Computed values

DFT (PBE) run on hexagonal YLiGe in P6_3mc, #186 finished: mean atomic volume = 20.2 Å^3/atom
DFT (PBEsol) run on rhombohedral ordered Sn0.25Si0.75 in R3m, #160, keeping the GeSi3 lattice finished: mean nearest-neighbour (NN) spacing = 2.319 angstrom, mean Sn-site bond distance (CN = 4) = 2.450 angstrom
PET-OMat-S (machine-learned potential) run on trigonal WMoB in P3m1, #156 finished: bulk modulus B0 = 261 GPa
optB88-vdW run on kotulskite (PdTe), -2.4% [0001] uniaxial strain finished: computed VBM–CBM gap = 0.00 eV; vs observed: unstrained PdTe (P63/mmc): band gap = 0 eV (a metal, no gap)
PW91 run on tetragonal HfTi2N3 in I4/mmm, #139 finished: density of states within about 0.2 eV of the Fermi energy = 0.373 states/eV per atom
WC run on c-BP finished: mean atomic volume = 11.6 Å^3/atom; vs observed: volume = 11.77 Å³/atom (diffraction)
DFT (PBE) run on tetragonal TaCoNiAl in P4mm, #99, keeping the TaRuNiAl lattice finished: density of states within about 0.2 eV of the Fermi energy = 1.025 states/eV per atom, average vF = 3.024 10⁵ m/s, spin polarization near the Fermi level = 0.18 %, largest local spin magnetic moment μ_spin = 0.604 Bohr magnetons
DFT (r2SCAN) run on tetragonal ordered Ti0.5Zr0.5C in I4_1/amd, #141 finished: elastic constant C33 = 491.7 GPa, elastic constant C44 = 164.0 GPa, Poisson's ratio (Hill) = 0.212, longitudinal wave speed cL in a polycrystal = 8.980 km s⁻¹, polycrystalline transverse sound velocity = 5.431 km s⁻¹, θD from elastic constants = 787.7 K
rVV10 run on HfGeN2 in R3m finished: computed VBM–CBM gap = 0.51 eV
DFT (PBEsol) run on Si2N2O in Cmc21, at 12 GPa (remark: without LO-TO splitting) finished: maximum zone-center phonon frequency (no LO-TO splitting) = 1063 cm-1
DFT (r2SCAN) run on cubic TiC finished: mean atomic volume = 10.1 Å^3/atom; vs observed: volume = 10.13 Å³/atom (diffraction)
DFT (PBE) run on cubic Nb3Os in Pm-3n, #223, keeping the Mo3Os lattice finished: density of states within about 0.2 eV of the Fermi energy = 0.619 states/eV per atom